First-principles data

- double perovskite lanthanum magnesium titanate: PBEsol ion-clamped dielectric constant 5.26
- bismuthinite (bismuth sulfide): r2SCAN+D3 ion-clamped dielectric constant 11.8 [experiment: electronic permittivity = 10.9 (orthorhombic)]
- rock-salt KCl [Fm-3m]: PBE ion-clamped dielectric constant 2.28 [experiment: electronic permittivity = 2.17 (rocksalt, long-wavelength electronic)]
- rocksalt lithium iodide, at the r2SCAN+rVV10 geometry: r2SCAN ion-clamped dielectric constant 3.87 [experiment: electronic permittivity = 3.8 (tabulated)]
- BaSm2ZnO5 [Pnma], structure relaxed with r2SCAN+D4: r2SCAN ion-clamped dielectric constant 4.32
- alpha-dibismuth trimolybdenum dodecaoxide: PBEsol ion-clamped dielectric constant 5.72
- monazite-(Nd) (neodymium phosphate): PBE ion-clamped dielectric constant 3.50
- orthorhombic cesium lead bromide: r2SCAN ion-clamped dielectric constant 4.00
- sodium ditungstate [Cmce]: PBEsol ion-clamped dielectric constant 3.26
- γ-copper(I) bromide [F-43m]: r2SCAN+D3 ion-clamped dielectric constant 5.12 [experiment: electronic permittivity = 4.4]
- perovskite strontium germanate: HSE06 ion-clamped dielectric constant 3.99
- spinel cadmium chromium selenide [Fd-3m]: PBE ion-clamped dielectric constant 12.6 [experiment: electronic permittivity = 11.3 (spinel, 80 K)]
- wurtzite beryllium oxide: HSE06+D3 ion-clamped dielectric constant 2.93 [experiment: electronic permittivity = 2.95 (wurtzite)]
- rock-salt CsF [Fm-3m]: HSEsol ion-clamped dielectric constant 2.28 [experiment: electronic permittivity = 2.16 (293 K)]
- NH6AsO4 [I-42d]: r2SCANh ion-clamped dielectric constant 2.40
- diamond (carbon): PBE0 ion-clamped dielectric constant 5.54 [experiment: electronic permittivity = 5.7]
- celestine (SrSO4) [Pnma], on the r2SCAN+D4 structure: r2SCAN ion-clamped dielectric constant 2.70
- trirutile cobalt tantalate, structure optimized with r2SCAN+U: HSE06 (remark: on the structure from r²SCAN+U) ion-clamped dielectric constant 4.81
- X2-yttrium orthosilicate [C2/c]: revPBE ion-clamped dielectric constant 3.45 [experiment: electronic permittivity = 3.12 (middle principal value, infrared generalized ellipsometry)]
- corundum-type Mg4Ta2O9: PBE+D3 ion-clamped dielectric constant 3.82
- gamma-silver iodide: r2SCAN ion-clamped dielectric constant 4.63 [experiment: electronic permittivity = 4.72 (zinc blende)]
- rock-salt SrS [Fm-3m]: HSEsol ion-clamped dielectric constant 4.31 [experiment: electronic permittivity = 4.36 (rock-salt)]
- spinel cobalt chromite [Fd-3m]: HSEsol ion-clamped dielectric constant 4.84
- BaNiF4 [Cmc21], on the r2SCAN+U structure: HSE06 (remark: on the structure from r²SCAN+U) ion-clamped dielectric constant 2.39
- rock-salt RbCl [Fm-3m], on the r2SCAN+rVV10 structure: r2SCAN+rVV10 with independent particles and HSE06's gap ion-clamped dielectric constant 2.38 [experiment: electronic permittivity = 2.19]
- β-potassium chromate: r2SCANh ion-clamped dielectric constant 2.64
- ZrO2 [P42/nmc]: revPBE ion-clamped dielectric constant 5.44 [experiment: electronic permittivity = 4.9 (tetragonal, orientation average)]
- zircon-type ZrSiO4: LDA ion-clamped dielectric constant 4.16 [experiment: electronic permittivity = 3.84 (zircon, at optical frequencies, approximate)]
- K2Mo3O10 [C2/c]: r2SCAN ion-clamped dielectric constant 3.15
- cryolite (sodium hexafluoroaluminate): revPBE+D3 ion-clamped dielectric constant 1.87
- YAG (YAG), geometry: r2SCAN: r2SCAN with independent particles and G0W0's gap ion-clamped dielectric constant 3.03 [experiment: electronic permittivity = 3.5 (garnet)]
- cubic scandium fluoride, geometry: r2SCAN: r2SCAN with independent particles and r2SCAN's gap ion-clamped dielectric constant 2.15